Simulation summary

* MnRh3B2C2 (P-6m2): DFT-LDA atomic volume 9.3 Å³ per atom
* CaF2-type CoSi₂, at 15 GPa: r2SCAN meta-GGA atomic volume 11.7 Å³ per atom; vs experiment: CoSi2 (Fm-3m) at ambient pressure: volume = 12.87 Å³/atom (diffraction)
* MgZnO2 (P3m1), -1% biaxial strain in the (0001) plane: LAK atomic volume 12.0 Å³ per atom
* Bi₃Te₂Se (P3m1), under biaxial strain of -0.8% in the (0001) plane: PBE+D3(BJ) atomic volume 31.8 Å³ per atom
* Mg₂AsCl (R3m), under biaxial strain of +3% in the (0001) plane: LAK atomic volume 27.6 Å³ per atom
* P₂O₃ (Fd3̄m): rev-vdW-DF2 atomic volume 16.6 Å³ per atom; vs experiment: P2O3 (P21/m): volume = 16.60 Å³/atom (diffraction)
* Ga₂In₂Se₃Te (P3m1), under biaxial strain of -0.8% in the (0001) plane: PBE+D3(BJ) atomic volume 27.9 Å³ per atom
* NiCu2Al (P2/m), -1% biaxial strain in the (001) plane: DFT (PBE) atomic volume 12.0 Å³ per atom